formula; space group; case; measured; theory; remark; result
Rh2AgGa2(1 0 0) surface; P4/mbm; slab thickness = 10.6 Å; -; HSEsol; -; density of states N(E) averaged over approximately EF ± 0.2 eV 0.334 states/eV per atom
Rh2Co3Ni(11-20) surface; P3m1; slab thickness = 6.4 Å; -; vdW-DF-cx; -; "density of states N(E) averaged over approximately EF ± 0.2 eV 1.509 states/eV per atom; spin polarisation in the vicinity of the Fermi level -34.98 %; maximum spin magnetic moment on a single atom 1.892 Bohr magnetons"
NbRhPt3(0 0 1) surface; Cmcm; slab thickness = 3.9 Å; -; HSE06; -; density of states N(E) averaged over approximately EF ± 0.2 eV 0.505 states/eV per atom
AgAuCuSn(1 0 0) surface; P2_1/m; slab thickness = 10.2 Å; -; MS0; doubtful; density of states N(E) averaged over approximately EF ± 0.2 eV 0.397 states/eV per atom
purple gold (AuAl2); -; (3 1 1) surface, slab thickness = 12.7 Å; -; r2SCAN+SOC; -; density of states N(E) averaged over approximately EF ± 0.2 eV 0.412 states/eV per atom
MgZr2Pt; -; thin (110)-oriented layer, ~12 Å thick, outermost Mg replaced by Ca; -; HSE06; -; density of states N(E) averaged over approximately EF ± 0.2 eV 0.538 states/eV per atom
CuPtSb(1 1 0) surface; F-43m; slab thickness = 6.4 Å; -; HSE06; -; density of states N(E) averaged over approximately EF ± 0.2 eV 0.289 states/eV per atom
PtCuAl4(0 0 1) surface; C2/m; slab thickness = 21.1 Å; -; HSE06; -; density of states N(E) averaged over approximately EF ± 0.2 eV 0.299 states/eV per atom
Ru2CoNi3; P3m1; -; -; r2SCAN; -; "density of states N(E) averaged over approximately EF ± 0.2 eV 1.286 states/eV per atom; spin polarisation in the vicinity of the Fermi level -52.09 %; maximum spin magnetic moment on a single atom 1.851 Bohr magnetons"
Fe3Sn; Pm-3m; -; Fe3Sn (P63/mmc): ordered moment = 2.27 μB (single crystal, for Fe, 2 K, SQUID saturation magnetisation per Fe); LDA; -; "density of states N(E) averaged over approximately EF ± 0.2 eV 0.994 states/eV per atom; average band velocity magnitude at EF 2.255 10⁵ m/s; spin polarisation in the vicinity of the Fermi level -55.76 %; maximum spin magnetic moment on a single atom 2.163 Bohr magnetons"
KScRu2O6; Imm2; -; -; r2SCAN; -; "density of states N(E) averaged over approximately EF ± 0.2 eV 0.294 states/eV per atom; spin polarisation in the vicinity of the Fermi level -99.81 %; maximum spin magnetic moment on a single atom 1.178 Bohr magnetons"
La2CuAl6Si4; R-3m; (10-11) surface, 10.8 Å film; -; r2SCAN; -; density of states N(E) averaged over approximately EF ± 0.2 eV 0.306 states/eV per atom
MgZrNi2; -; thin (110)-oriented layer, ~9 Å thick, outermost Mg replaced by Zn; -; vdW-DF-cx; -; density of states N(E) averaged over approximately EF ± 0.2 eV 0.710 states/eV per atom
Ca5Au4Ge(1 1 0) surface; P4/mmm; slab thickness = 7.5 Å; -; optB88-vdW; -; density of states N(E) averaged over approximately EF ± 0.2 eV 0.514 states/eV per atom
CaAlF6; Fm-3m; (001) surface, 4.0 Å film; -; r2SCAN-L; -; density of states N(E) averaged over approximately EF ± 0.2 eV 1.648 states/eV per atom
Sc2Au4ZnGa(11-20) surface; R-3m; slab thickness = 11.5 Å; -; HSE06; -; density of states N(E) averaged over approximately EF ± 0.2 eV 0.409 states/eV per atom
YAuCuIn(1 1 0) surface; F-43m; slab thickness = 9.5 Å; -; r2SCAN+SOC; -; density of states N(E) averaged over approximately EF ± 0.2 eV 0.548 states/eV per atom
Zr3Co2Ga4(1 1 0) surface; C2/m; slab thickness = 14.9 Å; -; HSE06; -; density of states N(E) averaged over approximately EF ± 0.2 eV 0.379 states/eV per atom
TiCoAl(1 0 0) surface; I4mm; slab thickness = 7.0 Å; -; PBEsol; -; density of states N(E) averaged over approximately EF ± 0.2 eV 0.931 states/eV per atom
Sc3AuAl2; P4/mmm; -; -; r2SCAN; -; density of states N(E) averaged over approximately EF ± 0.2 eV 0.619 states/eV per atom
Nb5Ga3(1 0 1) surface; I4/mcm; slab thickness = 6.8 Å; -; BEEF-vdW; -; density of states N(E) averaged over approximately EF ± 0.2 eV 0.921 states/eV per atom
FeCo4Al3; P4/mmm; -; -; PBEsol+SOC; -; "density of states N(E) averaged over approximately EF ± 0.2 eV 0.457 states/eV per atom; maximum spin magnetic moment on a single atom 2.765 Bohr magnetons; maximum absolute local orbital moment 0.049 Bohr magnetons"
ordered Mn2Ga0.5Al0.5; Cmmm; -; -; HSE06; -; density of states N(E) averaged over approximately EF ± 0.2 eV 0.658 states/eV per atom
RuNi4Ga5; P4/mmm; -; -; HSE06; -; density of states N(E) averaged over approximately EF ± 0.2 eV 0.299 states/eV per atom
Ta8Ru; I4/mmm; (110) surface, 13.8 Å film; -; r2SCAN+SOC; -; density of states N(E) averaged over approximately EF ± 0.2 eV 0.959 states/eV per atom
Mg2NiAg(1 1 0) surface; P4/mmm; slab thickness = 19.5 Å; -; mBEEF; -; density of states N(E) averaged over approximately EF ± 0.2 eV 0.442 states/eV per atom
Nb6Cu7(10-11) surface; R-3m; slab thickness = 4.2 Å; -; HSE06; -; density of states N(E) averaged over approximately EF ± 0.2 eV 0.538 states/eV per atom
Ti3MoC3(0 0 1) surface; Cmcm; slab thickness = 10.7 Å; -; LDA; -; density of states N(E) averaged over approximately EF ± 0.2 eV 0.349 states/eV per atom
TbCuSb2; P4/nmm; -; ordered moment = 7.8 μB (for Tb, at 1.4 K, by neutron diffraction, on a powder); PBEsol; -; "density of states N(E) averaged over approximately EF ± 0.2 eV 1.891 states/eV per atom; spin polarisation in the vicinity of the Fermi level -83.84 %; maximum spin magnetic moment on a single atom 5.831 Bohr magnetons"
NdCuSi; P63/mmc; -; -; r2SCAN; -; "density of states N(E) averaged over approximately EF ± 0.2 eV 0.404 states/eV per atom; spin polarisation in the vicinity of the Fermi level 67.65 %; maximum spin magnetic moment on a single atom 3.091 Bohr magnetons"
Rh2MoO6; P42/mnm; (001) surface, 4.5 Å film; -; r2SCAN; -; density of states N(E) averaged over approximately EF ± 0.2 eV 0.419 states/eV per atom
AgCu2Al2; P4/mbm; -; -; r2SCAN+rVV10+SOC; -; density of states N(E) averaged over approximately EF ± 0.2 eV 0.242 states/eV per atom